Computed values

hexagonal lanthanum nitride [No. 194], lattice parameters set to YN values; AM05; average DOS within approximately ±0.2 eV of the Fermi level: 0.272 states/eV per atom; average Fermi velocity: 3.883 10⁵ m/s
Sc2InYN4 [P4mm]; PET-MAD-S 1.6 (machine-learned potential); VRH shear modulus G: 119.7 GPa; Young's modulus (Voigt–Reuss–Hill average): 290.4 GPa; second-order elastic constant C11: 353.6 GPa; second-order elastic constant C12: 67.65 GPa; second-order elastic constant C13: 104.2 GPa; second-order elastic constant C33: 265.5 GPa
hexagonal InMnO3 [No. 194], at 3 gigapascals; r²SCAN; average DOS within approximately ±0.2 eV of the Fermi level: 0.098 states/eV per atom; spin polarization around the Fermi energy: 99.97 %; maximum site-projected spin moment: 3.448 μB; vs lab value: InMnO3 (hexagonal manganite, P63cm) at ambient pressure: ordered moment 3.25 μB (for Mn, 1.5 K, neutron powder diffraction)
kotulskite (palladium monotelluride), biaxial ε∥ = +1.2%, (10-10) plane; DFT-LDA; average DOS within approximately ±0.2 eV of the Fermi level: 0.501 states/eV per atom; average Fermi velocity: 5.880 10⁵ m/s; energy relative to the unstrained structure: 2.315 meV atom⁻¹; mean in-plane stress σ∥ (positive = tensile): 1.458 GPa
CaTiPt2Sn [I-4m2]; HISS; min. optical phonon freq. at Γ (imag. as negative): 75.58 cm-1
CsRbLiRhBr6 [P3m1], +3% biaxial strain in the (11-20) plane; r²SCAN; static dielectric constant κ: 7.8
trigonal GaB3N3As [No. 156]; PET-OMAD-S (machine-learned potential); volume: 9.1 Å^3/atom
hexagonal Mo2Co3Ag [No. 187], lattice parameters set to Mo2Co3Ni values; EAM (force field); min. optical phonon freq. at Γ (imag. as negative): 54.83 cm-1
hexagonal HfAgSi [No. 187]; PBEsol+SOC; ΔEf: -0.33 eV per atom
BaZnCO3F2 [P63/m]; r²SCAN; static dielectric constant κ: 10.4
orthorhombic TaO2At [No. 63]; DFT-LDA (remark: doubtful: the gap is so narrow that the bands may be crossed or inverted); calculated minimum vertical band gap: 0.397 eV
tetragonal Fe6AlGaSi4 [No. 139], under uniaxial strain of +3% in the [001] direction, other dimensions fixed; PET-MAD-S 1.6 (machine-learned potential); energy relative to the unstrained structure: 10.57 meV atom⁻¹; stress along the uniaxial loading direction (positive for tension): 10.07 GPa
tetragonal Ag2Au2SnSb [No. 99]; r²SCAN; volume: 20.5 Å^3/atom
orthorhombic Pb3Ge5 [No. 38], +2.25% biaxial strain in (010), no Poisson relaxation; GGA-PBEsol (remark: without LO-TO splitting); highest Γ-point phonon frequency: 221 cm-1
orthorhombic zirconium disilicide [No. 63], biaxial ε∥ = -2%, (001) plane; r²SCAN; min. optical phonon freq. at Γ (imag. as negative): 159.3 cm-1
tetragonal Rh2PdZn3 [No. 123], biaxial ε∥ = +0.5%, (100) plane; GGA-PBEsol; min. optical phonon freq. at Γ (imag. as negative): 106.6 cm-1
rhombohedral Pd5Pb [No. 155]; HSE; second-order elastic constant C33: 239.9 GPa; second-order elastic constant C44: 30.54 GPa; VRH Poisson's ratio: 0.383; vL (polycrystal): 4.005 km/s; transverse sound velocity vt of the polycrystalline aggregate: 1.745 km/s; elastic Debye temperature θD: 232.2 K
tetragonal ordered Mo0.5W0.5Ni4 [No. 83]; PET-OMAD-S (machine-learned potential); volume: 11.3 Å^3/atom
hexagonal LiGeSb [No. 186]; r²SCAN; min. optical phonon freq. at Γ (imag. as negative): 30.93 cm-1
hcp Al [P63/mmc], -0.8% uniaxial strain along [0001]; MS2; calculated energy band gap: 0.00 eV; vs lab value: unstrained Al (phase not stated): band gap 0 eV (a metal, no gap)
tetragonal K5LiO2Po [No. 123]; GGA-PBEsol; elastic Debye temperature θD: 183.9 K
rhombohedral Ge4SSeTe2 [No. 160], at 3 gigapascals; sX-LDA; calculated energy band gap: 0.45 eV
tetragonal Ba2TaO4 [No. 139]; r²SCAN; average DOS within approximately ±0.2 eV of the Fermi level: 0.304 states/eV per atom
monoclinic CaInO2I [No. 12]; r²SCAN (remark: without LO-TO splitting); highest Γ-point phonon frequency: 554 cm-1
triclinic NaHgBiBr3Cl3 [No. 1]; AM05; ΔEf: -1.03 eV per atom
monoclinic Ba2Nb2O7 [No. 12]; HSE (remark: without LO-TO splitting); highest Γ-point phonon frequency: 911 cm-1
Cd5Se3Te2 [R3m], -1.5% uniaxial strain along [0001]; GGA-PBEsol; volume: 30.3 Å^3/atom
orthorhombic barium disilicide [No. 62], ε_[010] = -3%, uniaxial; PBEsol+D3; calculated energy band gap: 0.84 eV; vs lab value: unstrained BaSi2 (orthorhombic BaSi2 type, Pnma): band gap 1.3 eV (300 K, indirect)
cubic ZrRuS [No. 216]; PET-OMat-S (machine-learned potential) (remark: without LO-TO splitting); highest Γ-point phonon frequency: 232 cm-1
rhombohedral TlRhF6 [No. 148]; N12 (remark: doubtful); average electron effective mass: 3.46 m_e
orthorhombic SrCaIr2Fe2Sn4 [No. 21]; HSE (remark: not the ground state); volume: 22.3 Å^3/atom
rhombohedral CoPdNi2 [No. 160]; EAM (force field); second-order elastic constant C44: 44.12 GPa; VRH Poisson's ratio: 0.342; vL (polycrystal): 4.792 km/s; transverse sound velocity vt of the polycrystalline aggregate: 2.348 km/s; elastic Debye temperature θD: 341.4 K